Simulation summary

| crystal | symmetry | system | experimental value | theory | remark | result |
|---|---|---|---|---|---|---|
| La3MgN | P4/mmm | - | - | PET-OMat-S (machine-learned potential) | - | bulk modulus B 32 GPa |
| Fe3Ge | Pm-3m | +1.6% biaxial strain in the (001) plane | unstrained Fe3Ge (Pm-3m): ordered moment = 2.2 μB (for Fe, magnetization and Mossbauer spectroscopy) | LDA+SOC | - | N(E) within ~0.2 eV of E_F 0.955 states/eV per atom; maximum local spin moment 2.198 Bohr magnetons; maximum magnitude of the site-projected orbital moment 0.065 Bohr magnetons |
| Mg2CdTi3Ru3Ir3 | Imm2 | - | - | PBEsol | - | speed of sound (longitudinal, polycrystalline) 5.331 km/s; S-wave velocity of the polycrystalline material 2.755 km/s; elastic-constant Debye temperature T_D 375.8 K |
| Ti2HfZn | I4/mmm | - | - | PET-OMat-S (machine-learned potential) | - | formation energy -0.08 eV per atom |
| Ge5C | Imm2 | - | - | r2SCAN | - | crystal density 5.556 g cm⁻³; nearest-neighbor distance averaged over all atoms 2.159 Å; cell parameter a 3.740 Å; lattice constant b 11.27 Å; lattice parameter c 5.323 Å; average C-site bond length (4 nearest neighbors) 2.077 Å |
| Zr2Co2Sn | Cmmm | - | - | r2SCAN | - | frequency of the lowest Γ-point optical mode (negative values denote imaginary frequencies) 89.73 cm^-1 |
| LiYRhSb | F-43m | - | - | HSE06 | - | computed E_g (direct) 1.340 eV |
| Mo2NiRh | Cmmm | - | - | r2SCAN | - | mean atomic volume 13.8 Å^3/atom |
| TlGaSSe | P63mc | +2.4% biaxial strain in the (0001) plane | - | rVV10 | doubtful: the gap is so narrow that the bands may be crossed or inverted | computed E_g (direct) 0.147 eV |
| zinc-blende ZnS | F-43m | -3% uniaxial strain along [001] | - | PBEsol | - | E(ε) − E(0) 3.294 meV/atom; σ (uniaxial, tension positive) -1.614 GPa |
| Cd2HfSnO6 | R3 | - | - | r2SCAN | - | low-frequency dielectric constant 19.7 |
| ordered Ba0.5Sr0.25Ca0.25O2 | Immm | - | - | SevenNet-0 (machine-learned potential) | - | formation energy -1.85 eV per atom |